BEEF-vdW predicts that spinel zinc manganite has a Mn spin moment of 3.19 Bohr magnetons.
DFT (r2SCAN) gives Ba2TbNbO6 (I4/m) a volume per atom of 15.2 A^3/atom. Experiment gives Ba2TbNbO6 (I4/m) a volume of 15.19 Å³/atom (diffraction).
SCAN predicts that Sr-åkermanite (strontium magnesium disilicate) (P-42_1m) has a formation energy from the elements of -3.26 eV atom⁻¹. In the lab, it shows a formation enthalpy of -921.74 kcal/mol, or -3.3309 eV/atom (298 K).
HSEsol gives Ga2BaGe2O8 (P2_1/c) a formation energy from the elements of -2.18 eV atom⁻¹.